Calculated properties

| Formula | Space group | Case | Method | Remark | Result | expt. |
|---|---|---|---|---|---|---|
| TaMoS₄ | C2/m | 2D slab, 1-layer | rev-vdW-DF2 | - | DOS within ~0.2 eV of E_F 0.496 states/eV per atom | - |
| Pb₃Sn(0001) surface | P6₃/mmc | 8.5 Å thick film | r2SCAN | - | work function φ 3.9 eV | - |
| fcc indium | - | - | LDA | doubtful | DOS within ~0.4 eV of E_F 0.478 states/eV per atom | - |
| Li2Si2O5 | P2 | B substituting for Si, 1 in 8 | HSE06@PBE | - | computed maximum bandgap in the neighbourhood of the Fermi energy 5.108 eV; computed energy gap between occupied and unoccupied states 1.873 eV; total magnetization of the cell 1 μB; maximum local spin moment 0.333 μB | - |
| Al8C3Si3 | Cm | - | PBE | - | average volume per atom 16 Å^3/atom | - |
| YSc2N3 | I4/mmm | (110) surface, 4.6 Å film | PBEsol | - | ionization potential 3.0 eV | - |
| B1 hafnium monocarbide(0 0 1) surface | - | 6.9 Å thick film | PBE | - | surface energy per unit area 1.9 J m-2 | HfC (phase not stated): mean surface energy 2.13 J/m² (1723 K, multiphase equilibrium) |
| BaFeNiAl₉ | P-6m2 | - | r2SCAN | doubtful: it includes the strain energy of another functional's geometry | mixing enthalpy with respect to P6/mmm BaFe₂Al₉ and P6/mmm BaNi₂Al₉ -34.44 meV/atom | - |
| α-germanium monosulfide | - | 2D slab, 2-layer slab | vdW-DF-C09 | - | electron effective mass m* 1.86 m₀ | - |
| TiMo₃N₄ | P-6m2 | - | PW91 | - | DOS within ~0.4 eV of E_F 0.450 states/eV per atom | - |
| ordered In₀.₅Ga₀.₅Se₀.₅S₀.₅ | - | 2D slab | PBEsol+D3 | doubtful: it includes the strain energy of another functional's geometry | formation enthalpy -0.5 eV/atom | - |
| thallium lead iodide (TlPbI₃) | Cmcm | (1 1 0)-oriented surface, 17.5 Å thick film | MACE-MPA-0 (machine-learned potential) | - | surface energy per unit area 0.1 J m-2 | - |
| ordered Cd₀.₅Zn₀.₅S₀.₅Se₀.₅(11-20) surface | R3m | 4.0 Å thick film | PBE | - | conduction band minimum below the vacuum level 3.4 eV | - |
| Pb₅SnSe₆(0 1 0) surface | C2/m | 12.9 Å thick film | PBEsol | - | computed E_g^dir 0.538 eV | - |
| In5As2Sb3 | R3m | - | PBEsol | without LO-TO splitting | highest phonon wavenumber at q = 0 (without LO–TO splitting) 205 cm^-1 | - |
| ordered AgAl₀.₅Ga₀.₅AsI(1 0 0) surface | C2 | 9.2 Å thick film | PBEsol | - | conduction band minimum below the vacuum level 4.3 eV | - |
| ordered Ta₀.₅Nb₀.₅SSe | C2/m | 2D slab, 1-layer | LDA | - | work function φ 5.2 eV | - |
| Sr₃P₄(0 1 0) surface | Fdd2 | 4.3 Å thick film | HSE06@PBE | - | computed E_g^dir 2.031 eV | - |
| Fe₃Co(1 0 0) surface | Pmma | 4.0 Å thick film | PBEsol | - | surface energy per unit area 2.7 J m-2 | - |
| GeSb₂Se₂Te₂ | R3m | 2D slab, 1-layer | HSE06 | doubtful: the step to a band edge, which was taken from another method's bands, may not hold here | ionization potential 4.8 eV | - |
| BiVC2 | P3m1 | - | PBE+D3(BJ) | - | average volume per atom 15 Å^3/atom | - |
| indium monosulfide (InS) | C2/m | 2D slab, 5-layer slab | r2SCAN+D4 | - | computed E_g^dir 2.036 eV | bulk InS (Pnnm): smallest direct gap 2.44 eV (single crystal, 300 K, optical measurements) |
| ScZnSi | P-6m2 | As substituting for Si, 1 in 12 | r2SCAN | - | DOS within ~0.4 eV of E_F 0.410 states/eV per atom | - |
| InAlO3 | R3c | (11-20) surface, 5.2 Å film | HSE06 | - | ionization potential 7.3 eV | - |
| HfZr₂N₃(10-10) surface | P-3m1 | 11.1 Å thick film | vdW-DF-C09 | - | DOS within ~0.2 eV of E_F 0.383 states/eV per atom | - |
| ScInGa₂O₆ | Cm | - | MACE-MPA-0 (machine-learned potential) | - | average volume per atom 12 Å^3/atom | - |
| TiPtSi | F-43m | Liᵢ× defect, relative to the pure elements, supercell of 24 atoms | WC | doubtful: it includes the strain energy of another functional's geometry | formation energy 0.1 eV | - |
| ordered Ga₁.₅Al₀.₅NP(0 1 0) surface | Cm | 7.0 Å thick film | r2SCAN | - | ionization potential 5.6 eV | - |
| HfSn₃O₈ | C2 | - | PBE | - | average volume per atom 26 Å^3/atom | - |
| AgInPt₃O₈ | R3m | v_{O}× defect (site 4 of 4), cell size N_atoms = 26 | PBEsol | - | average outward breathing displacement of the defect's nearest neighbours -0.184 Å; max. displacement of host atoms 0.742 Å | - |
| hexagonal pentatantalum trisilicide | - | v_{Si}× defect, cell size N_atoms = 32 | PBEsol | - | average outward breathing displacement of the defect's nearest neighbours -0.005 Å; max. displacement of host atoms 0.253 Å | - |
| ordered Sn₀.₇₅Si₀.₂₅O₂ | P2 | - | r2SCAN | - | electron effective mass m* 0.25 m₀ | - |